orthorhombic zinc germanium nitride | DFT (r2SCAN) | volume: 11.4 Å³ per atom; vs observed: volume = 11.40 Å³/atom (diffraction)